PET-MAD-S 1.6 (machine-learned potential) gives NbTiSiGe (space group Pmmm, No. 47) (at 5 GPa) a volume per atom of 15.2 Å3/atom. In experiments on AlSb (F-43m), the volume is 28.86 Å³/atom (diffraction). DFT-PBE predicts that B3 AlSb has a volume per atom of 30.4 Å3/atom. DFT-PBEsol gives K4AlTaCl12 (space group R-3m, No. 166) a volume per atom of 26.4 Å3/atom. DFT-r2SCAN gives Ti2V2Si3Ge (space group Pm) (-1.2% uniaxial strain along [100]) a volume per atom of 14.1 Å3/atom.